{"formula": "monoclinic C4H7BrINS2", "sg": "Cc", "case": "-3% [100] uniaxial strain", "xc": "r²SCAN+D3(BJ)", "remark": "doubtful", "effective mass of electrons [m₀]": 6.24}
{"formula": "tetragonal CoFeGeV", "sg": "P4mm", "xc": "WC", "theoretical electronic band gap [eV]": 0.00}
{"formula": "tetragonal AlCr4", "sg": "I4/m", "xc": "DFT (r2SCAN)", "length of lattice vector a [Å]": 6.415, "c lattice constant [Å]": 2.872, "crystallographic density D_x [g/cm³]": 6.604, "average nearest-neighbor distance [Å]": 2.449}
{"formula": "monoclinic C6H8N2O2", "sg": "P21/c", "case": "-2% (010) biaxial strain", "xc": "HSE06+D3", "theoretical min. direct gap [eV]": 3.290, "strain-induced change in total energy [meV per atom]": 1.147, "average in-plane stress (σ_xx + σ_yy)/2 (tensile > 0) [GPa]": -0.703}
{"formula": "hexagonal AsKSn", "sg": "P63mc", "case": "-2% (10-10) biaxial strain", "xc": "DFT (r2SCAN)", "average volume per atom [Å³/atom]": 30.8, "measured": "unstrained AsKSn (P63mc): volume = 31.13 Å³/atom (diffraction)"}
{"formula": "rhombohedral lithium aluminum diselenide", "sg": "R3m", "xc": "DFT (r2SCAN)", "average volume per atom [Å³/atom]": 23.0}
{"formula": "cubic Li2SiZn", "sg": "F-43m", "xc": "PET-OMAD-S (machine-learned potential)", "average volume per atom [Å³/atom]": 13.3, "measured": "Li2SiZn (P-3m1): volume = 16.06 Å³/atom (diffraction)"}
{"formula": "rhombohedral HgLa2NiO6", "sg": "R-3", "xc": "DFT-PBEsol", "E_f [eV per atom]": -2.06}